Simulation summary

[GGA-PBEsol] GaAl5Sb6 (space group #6): mass per unit volume = 4.428 g cm⁻³, ⟨d_NN⟩ = 2.663 angstrom, length of lattice vector a = 7.540 angstrom, b-axis lattice constant = 4.361 angstrom, cell length c = 10.67 angstrom, cell angle beta (conventional cell) = 90.06 °
[GGA-PBEsol] TaNbRu6 (space group #123), (100) in-plane biaxial strain of -0.75%: volume = 14 A^3/atom
[GW (G₀W₀@PBE)] low quartz (SiO2): computed direct gap E_g,dir = 9.199 eV; vs experimental value: SiO2 (P42/mnm): optical gap 8.75 eV (single crystal, 290 K, optical absorption threshold)
[GGA-PBE] NaLiTi4O6 (space group P-3m1): computed bandgap = 0.0 eV
[SevenNet-0 (machine-learned potential)] CdCuAl4O8 (space group #216), (001) in-plane biaxial strain of +2%: volume = 10 A^3/atom
[PET-MAD-S 1.6 (machine-learned potential)] Hg2Zn3S3Se2 (space group #160): lowest optical phonon frequency at Γ (imaginary shown as negative) = 21.31 cm⁻¹
[PET-OMat-S (machine-learned potential)] Ba2BiTaO6 (space group #123), at 2.5 GPa: volume = 16 A^3/atom
[GGA-PBEsol] CoNi2Ru (space group #156): formation energy per atom = 0.1 eV per atom
[r²SCAN] L12 VPt3, (111) in-plane biaxial strain of -1.5%: computed bandgap = 0.0 eV
[GGA-PBEsol] GaAlPSb (space group #25): incompressibility = 66 GPa
[HSE06@PBE] NaH (space group #225), (001) in-plane biaxial strain of -2.25%: computed bandgap = 4.9 eV
[non-SCC DFTB (tight binding)] wurtzite SiC, -1% [0001] uniaxial strain: lowest optical phonon frequency at Γ (imaginary shown as negative) = 274.1 cm⁻¹
[GGA-PBE] TiSiC2 (space group #186) (remark: doubtful): m_h* (harmonic average over directions) = 1.598 m_0
[GGA-PBE] CoPtFe2 (space group #10): mass per unit volume = 11.85 g cm⁻³, ⟨d_NN⟩ = 2.618 angstrom, length of lattice vector a = 4.519 angstrom, b-axis lattice constant = 2.650 angstrom, cell length c = 4.533 angstrom, cell angle beta (conventional cell) = 109.3 °
[GW (G₀W₀@PBEsol)] Ba2ZrTiO6 (space group #123): computed bandgap = 3.7 eV; vs experimental value: Ba2ZrTiO6 (alloy, Pm-3m): band gap 3.3 eV (diffuse reflectance)
[revTPSS] In3Ga2AlSb6 (space group #156) (remark: doubtful: it includes the strain energy of another functional's geometry): formation energy per atom = 0.0 eV per atom
[GGA-PBEsol] AlNbO4 (space group #119), at the lattice parameters of TiNbO4: computed bandgap = 1.9 eV
[optB88-vdW] Al4N3P (space group #6), +1.5% (001) biaxial strain, out-of-plane dimension fixed: computed bandgap = 0.6 eV
[r²SCAN] rocksalt AlAs: density of electronic states g(E) within roughly 0.2 eV on either side of the Fermi level = 0.346 states/eV per atom, avg. Fermi velocity v_F = 7.540 10⁵ m/s
[PBE+D3(BJ)] LiSbO2 (space group #166): incompressibility = 79 GPa
[Stillinger-Weber (force field)] Cd2Zn2S3Se (space group R3m), +3% uniaxial strain along [0001]: volume = 23 A^3/atom
[SevenNet-l3i5 (machine-learned potential)] HfSiC2 (space group #156): volume = 13 A^3/atom
[vdW-DF] Ni7Al2Ga2 (space group #187) (remark: doubtful: it includes the strain energy of another functional's geometry): formation energy per atom = -0.3 eV per atom
[r²SCAN] wurtzite InSb (space group #186) (remark: without LO-TO splitting): top zone-centre optical mode = 175 cm⁻¹; vs experimental value: InSb (zinc blende, F-43m): highest zone-centre phonon 180 cm⁻¹ (Raman spectroscopy)